First-principles data

AgIrS₂ (R3m) by r2SCAN+D3(BJ)-ATM => average electron effective mass 0.25 m₀
AsFO (Pna2₁), +1% strain applied along the [001] axis by HSE06+D3(BJ) => softest optical mode frequency at q = 0 (negative if unstable) 49.75 cm⁻¹
PtTiZr (P4/nmm) by PET-OMat-S (machine-learned potential) => ΔEf -0.68 eV/atom
AsCu (P3̄m1) by r2SCAN => basal-plane ρλ 9.437 10⁻¹⁶ Ω m², c-axis resistivity scaling figure of merit (ρ0λ) 16.86 10⁻¹⁶ Ω m²
C₂Hf₄InSe (P6̄m2) by PET-OMAD-S (machine-learned potential) => volume 16.4 Å^3/atom
Ba4Y3LuO10 (Cm), -2% biaxial strain in the (010) plane by r2SCAN => E_strained − E_unstrained 7.153 meV per atom, average in-plane stress (tensile positive) -3.176 GPa
Cu₄MgMnS₈Si₂ (Pm) by AM05+U (remark: doubtful: it includes the strain energy of another functional's geometry) => energy of mixing ΔE_mix (reference states: MgCu₂SiS₄ and MnCu₂SiS₄, both in space group Pmn21) 0.003 meV per atom
wurtzite TeZn, +0.75% strain applied along the [112̄0] axis by PBEsol => softest optical mode frequency at q = 0 (negative if unstable) 42.18 cm⁻¹, orientation-averaged phonon thermal conductivity at 300 K 17.26 W m⁻¹ K⁻¹, κL (⊥ c, 300 K) 17.10 W m⁻¹ K⁻¹, c-axis lattice thermal conductivity at 300 K 17.59 W m⁻¹ K⁻¹, average lattice thermal conductivity of the isotopically pure crystal at 300 K 17.89 W m⁻¹ K⁻¹ [expt.: unstrained TeZn (F-43m): thermal conductivity = 18 W/(m K) (300 K), thermal conductivity = 13.21 W/(m K) (295 K, photopyroelectric diffusivity and effusivity); unstrained TeZn (cubic, F-43m): thermal conductivity = 0.18 W/(cm K) (300 K)]
Cl₄Cu₂Zn (I4̄2m) by PBEsol => average electron effective mass 0.32 m₀
GaMg (P6̄m2) by vdW-DF3-opt1 => volume 19.2 Å^3/atom [expt.: GaMg (I41/a): volume = 19.16 Å³/atom (diffraction)]
ordered Cd₁.₅Zn₀.₅CuO₃ (C2) by HSE06 (remark: doubtful) => computed band-gap energy 1.82 eV
BiPb₂SbSe₅ (Cm) by HSE06 => computed band-gap energy 0.94 eV